Q: What does DFT (PBEsol) give for orthorhombic PtGe?
A: The mean atomic volume is 16.2 Å^3/atom.
In the lab, it shows a volume of 16.14 Å³/atom (diffraction).

Task: estimate the PET-OMAD-S (machine-learned potential) result for Ag1 O1 [P4_2/mmc, #131] (+0.8% isotropic strain within the (001) plane).
Answer: mean atomic volume 14.3 Å^3/atom
In the lab, unstrained Ag1 O1 (C2/c) shows a volume of 13.33 Å³/atom (diffraction).

Q: What does MACE-MPA-0 (machine-learned potential) give for C1 N2 Nb2 V1 [P-6m2, #187]?
A: The elastic constant C44 is 68.72 GPa, the Voigt-Reuss-Hill Poisson ratio ν_VRH is 0.338, the longitudinal wave velocity of the polycrystalline aggregate is 7.608 km s⁻¹, the aggregate shear-wave velocity V_S is 3.767 km s⁻¹ and the Debye temperature Θ_D from the average sound velocity is 575.9 K.

Task: estimate the DFT (PBEsol) result for Sc2AlInN4 [Fmmm].
Answer: enthalpy of formation -1.23 eV atom⁻¹

Q: What does r2SCAN+D3(BJ) give for wurtzite GeC [P6_3mc, #186]?
A: The mean atomic volume is 11.8 Å^3/atom.

Task: estimate the WC result for HoB2 [P6/mmm] (remark: doubtful).
Answer: near-Fermi-level density of states (DOS, window half-width ≈ 0.2 eV) 4.649 states/eV per atom and electron spin polarization in an energy window around E_F -92.34 %

Q: What does DFT (PBE) give for Al2 Ge1 [P-3m1, #164] (remark: doubtful)?
A: The Fermi velocity averaged over the Fermi surface is 13.46 10⁵ m/s.

Q: What does DFT (PBE) give for Hg1 O3 Zn2 [C2, #5]?
A: The enthalpy of formation is -0.98 eV atom⁻¹.

Q: What does HSE06@PBE give for zinc-blende ZnS [F-43m] (+0.5% biaxial strain in the (111) plane)?
A: The theoretical minimum vertical band gap is 3.345 eV.
Measurements on unstrained ZnS (zincblende, F-43m) find a band gap of 3.54 eV (300 K, direct).

Q: What does DFT (PBEsol) give for Al2 As3 Ga2 P1 [R3m, #160]?
A: The mean atomic volume is 22.2 Å^3/atom.

Task: estimate the HSE06@PBE result for La1 O3 Y1 [P-3m1, #164] (+1% isotropic strain within the (10-10) plane).
Answer: theoretical minimum vertical band gap 5.763 eV

Q: What does DFT (PBEsol) give for S1 Se1 Zn2 [P3m1, #156]?
A: The mean atomic volume is 20.7 Å^3/atom.

Task: estimate the DFT (PBEsol) result for Li1 Nb1 O2 [P6_3/mmc, #194] (remark: without LO-TO splitting).
Answer: maximum zone-center phonon frequency (no LO-TO splitting) 704 cm⁻¹

Q: What does DFT (PBE) give for Ge1 N4 O2 Si2 Ti1 [P1, #1]?
A: The lattice constant a is 5.096 Å, the length of lattice vector b is 5.511 Å, the length of lattice vector c is 5.529 Å, the volumetric mass density is 3.185 g/cm^3, the average distance from each atom to its closest neighbor is 1.712 Å and the minimum first-shell distance around Ge is 1.787 Å.

Task: estimate the r2SCAN+rVV10 result for tau-MnAl.
Answer: bulk modulus B 119 GPa

Q: What does DFT (PBEsol) give for Au1 F6 Li1 [R-3, #148] (+1.6% isotropic strain within the (0001) plane)?
A: The E_strain is 0.440 meV/atom and the average in-plane stress (σ_xx + σ_yy)/2 (tensile > 0) is 0.332 GPa.